Computed values

At the LAK level, rock-salt YN in Fm-3m shows a computed minimum direct band gap of 1.186 eV. As measured, it has a smallest direct gap of 1.45 eV (powder, optical absorption edge).
At the PBE0@PBE level, the (010) surface of Cd5HgS6 in Cm (18.9 Å film) shows a computed minimum direct band gap of 2.638 eV.